DFT results

## trigonal TiOsP (No. 157), neutral V_P (next to 6 Os and 3 Ti), 27-atom cell, chemical potentials of the pure elements
MACE-MPA-0 (machine-learned potential) results
formation energy E_f: 2.3 eV

## TaWSe4, neutral V_Ta in a sheet, 36-atom cell, chemical potentials of the pure elements
SevenNet-l3i5 (machine-learned potential) results
formation energy E_f: 3.3 eV

## ScIn2GaN4 (P3m1), neutral Ga-on-Sc antisite, 32-atom cell, from the pure elements
PBEsol results
formation energy E_f: 2.5 eV

## Nb, neutral V_Nb, 32-atom cell, chemical potentials of the pure elements
GFN1-xTB (tight binding) results
formation energy E_f: 0.6 eV
experimental value: Nb (Im-3m): vacancy formation energy = 2.65 eV (by positron annihilation)